| Formula | Space group | Case | measured | Theory | Remark | Maximum zone-center phonon frequency (no LO-TO splitting) [1/cm] |
|---|---|---|---|---|---|---|
| tetragonal CoTi2 | I4/mmm | - | - | EAM (force field) | without LO-TO splitting | 272 |
| SnAs2O6F2 | P-3m1 | - | - | rVV10 | without LO-TO splitting | 937 |
| rhombohedral SnPb3O6 | R-3 | - | - | DFT-PBEsol | without LO-TO splitting | 636 |
| orthorhombic GaLaO3 | - | under biaxial strain of -0.75% in the (001) plane | - | DFT-PBEsol | without LO-TO splitting | 695 |
| Pb3Ge5 | Amm2 | on the lattice of Sn3Ge5 | - | PET-OMat-S (machine-learned potential) | without LO-TO splitting | 244 |
| trigonal Sn3Zr2S7Se3 | P3m1 | - | - | MACE-MPA-0+D3(BJ) (machine-learned potential) | without LO-TO splitting | 345 |
| Hg2Zn3S3Te2 | R3m | - | - | DFT (r2SCAN) | without LO-TO splitting | 322 |
| triclinic Bi4MgO8 | P-1 | - | - | DFT (r2SCAN) | without LO-TO splitting | 557 |
| trigonal Hg5CdS4Te2 | P3m1 | +3% uniaxial strain parallel to [11-20] | - | PET-MAD-S 1.6+D3(BJ) (machine-learned potential) | without LO-TO splitting | 278 |
| tetragonal W5Ta2 | I4/mmm | - | - | DFT (r2SCAN) | without LO-TO splitting | 216 |
| orthorhombic AlGa3Sb2As2 | Pmm2 | - | - | DFT-PBEsol | without LO-TO splitting | 345 |
| hexagonal Zn3Rh2La | P6/mmm | - | - | HISS | without LO-TO splitting | 238 |
| tetragonal PdLa2Mg2 | I4/mmm | under biaxial strain of -1.5% in the (001) plane | - | hybrid DFT (HSE06) | without LO-TO splitting | 225 |
| trigonal Ta3NaAg2O9 | P-3m1 | - | - | DFT (r2SCAN) | without LO-TO splitting | 948 |
| tetragonal InMg2AgO4 | I-42m | - | - | DFT-PBEsol | without LO-TO splitting | 564 |
| rhombohedral Al2CuAg | R3m | - | - | DFT-PBEsol | without LO-TO splitting | 296 |
| rhombohedral Cd2Be2S3Te | R3m | - | - | DFT (r2SCAN) | without LO-TO splitting | 600 |
| tetragonal CuLa3 | P4/mmm | - | - | PET-OMat-S (machine-learned potential) | without LO-TO splitting | 101 |
| SrCO3 | Imm2 | - | SrCO3 (Pnma): highest zone-centre phonon 1546 cm⁻¹ (298 K, Raman spectroscopy) | BEEF-vdW | without LO-TO splitting | 1404 |
| Cs2PbCl6 | P-3m1 | - | - | DFT-PBEsol | without LO-TO splitting | 260 |
| CaRh3Ga2 | P6/mmm | - | - | HISS+SOC | without LO-TO splitting | 292 |
| MgTe | P42/mnm | at 1 GPa | - | DFT (r2SCAN) | without LO-TO splitting | 284 |
| HgZnSe2 | Cm | at 1 GPa | - | Stillinger-Weber (force field) | without LO-TO splitting | 323 |
| rhombohedral Zn3MgS4 | R3m | - | - | hybrid DFT (HSE06) | without LO-TO splitting | 392 |
| cubic SnTi3 | Pm-3m | +1% uniaxial strain parallel to [111] | - | vdW-DF-cx | without LO-TO splitting | 249 |
| hexagonal AuSrSi | P6_3/mmc | - | - | hybrid DFT (HSE06) | without LO-TO splitting | 287 |
| tetragonal AuY2LiO2Te2 | P-4m2 | +2.4% uniaxial strain parallel to [100] | - | HISS | without LO-TO splitting | 483 |
| CdBe2S2Se | Imm2 | +1.6% uniaxial strain along [100], other dimensions held | - | DFT (r2SCAN) | without LO-TO splitting | 552 |
| RbLuRuH6 | F-43m | - | - | r²SCAN+D3(BJ)-ATM | without LO-TO splitting | 1805 |
| orthorhombic AgNaS | Cmme | - | - | MACE-MPA-0 (machine-learned potential) | without LO-TO splitting | 316 |
| V3Al4 | Immm | - | - | hybrid DFT (HSE06) | without LO-TO splitting | 423 |
| rhombohedral MgPb3Se2Te2 | R3m | at the lattice parameters of Pb3CdSe2Te2 | - | DFT (r2SCAN) | without LO-TO splitting | 207 |